First-principles data

We ran optB88-vdW on HfZrB2 (No. 123) and found that its V/N is 14 Å³ per atom.
When wurtzite BN (+2.25% shear strain between [11-20] and [0001]) is calculated with revPBE, the m_h* (harmonic average over directions) is 0.693 m_e, the E_strain is 3.141 meV/atom and the shearing stress is 7.483 GPa.
We ran DFT (r2SCAN) on TaTiC (R3m) and found that its density ρ is 9.831 g/cm^3, its mean distance to the closest neighbouring atom is 2.131 Å, its a-axis length is 3.104 Å, its c is 14.62 Å and its average of the 3 shortest interatomic distances from the Ta site is 2.172 Å.
When CdBeSSe (No. 156) is calculated with HSE06+D3(BJ), the calculated VBM–CBM gap is 2.0 eV.
When zinc-blende ZnS (+1.6% biaxial strain in the (001) plane, other dimensions held) is calculated with DFT (PBEsol), the m_h* (harmonic average over directions) is 0.348 m_e and the E_strain is 3.714 meV/atom. In experiments on unstrained ZnS (zincblende, F-43m), the hole mass is 0.59 m_e (300 K).
We ran GFN1-xTB (tight binding) on SnSi3 (No. 156) (+1% biaxial strain in the (0001) plane) and found that its E_strain is 1.977 meV/atom and its average of the two in-plane principal stresses (tension taken as positive) is 1.336 GPa.
We ran DFT (PBE) on ScAl2N3 (No. 156) and found that its average electron effective mass is 1.09 m_e.
When rhombohedral LaAlO3 (R-3c) (at 9 GPa) is calculated with PET-OMAD-S (machine-learned potential), the V/N is 10 Å³ per atom. When LaAlO3 (R-3c) at ambient pressure is measured, the volume is 10.85 Å³/atom (diffraction).